Simulation summary

According to rev-vdW-DF2, Hf3Co4Al [R-3m] (remark: doubtful: it includes the strain energy of another functional's geometry) has a ΔH$_{f}$ of -0.50 eV/atom. According to MACE-MPA-0 (machine-learned potential), HRhS$_{2}$ [No. 31] (remark: doubtful: it includes the strain energy of another functional's geometry) has a ΔH$_{f}$ of -0.33 eV/atom. According to vdW-DF2, Cd$_{6}$HgTe$_{7}$ [No. 160] (remark: doubtful: it includes the strain energy of another functional's geometry) has a ΔH$_{f}$ of -0.33 eV/atom. At the r²SCAN level, C$_{2}$CdN$_{2}$Se$_{2}$ [No. 14] (remark: doubtful: it includes the strain energy of another functional's geometry) shows a ΔH$_{f}$ of 0.19 eV/atom. At the rMS-RPBEl level, Fe$_{3}$RhPt$_{2}$ [No. 156] (remark: doubtful: it includes the strain energy of another functional's geometry) shows a ΔH$_{f}$ of 0.04 eV/atom. Experiment gives IrAl (Pm-3m) a formation enthalpy of -0.961 eV per atom (give or take 0.018, by direct synthesis calorimetry). According to DFT-LDA, B2 IrAl has a ΔH$_{f}$ of -0.94 eV/atom. According to MS2, MoNi9Bi2 [P4/mmm] (remark: doubtful: it includes the strain energy of another functional's geometry) has a ΔH$_{f}$ of 0.14 eV/atom. At the r²SCAN level, BaDyO$_{6}$I [No. 149] (remark: doubtful: the cell isn't fully relaxed) shows a ΔH$_{f}$ of -2.11 eV/atom. At the vdW-DF3-opt1 level, Ti$_{2}$MoRh [No. 221] shows a ΔH$_{f}$ of -0.55 eV/atom. According to DFT-LDA, Y2Zr2Se3S3 [Pm] (remark: doubtful: it includes the strain energy of another functional's geometry) has a ΔH$_{f}$ of -1.72 eV/atom. At the optB88-vdW level, Nb$_{4}$Al [No. 69] (remark: doubtful: it includes the strain energy of another functional's geometry) shows a ΔH$_{f}$ of -0.10 eV/atom. According to DFT-LDA, Tl$_{2}$Ga$_{2}$S$_{3}$Te [No. 6] (remark: doubtful: it relaxed to a cell whose proportions differ from the given one's by over 8%) has a ΔH$_{f}$ of -0.36 eV/atom. At the r²SCAN level, Mn$_{3}$Co$_{4}$Ge [No. 123] shows a ΔH$_{f}$ of -0.20 eV/atom. According to GGA-PBEsol, CuTi$_{2}$Te$_{4}$ [No. 12] has a ΔH$_{f}$ of -0.56 eV/atom. According to GGA-PBEsol, NiPdSn$_{8}$ [No. 21] has a ΔH$_{f}$ of -0.23 eV/atom. According to r²SCAN, Ta$_{5}$W$_{4}$Ru [No. 123] has a ΔH$_{f}$ of -0.19 eV/atom.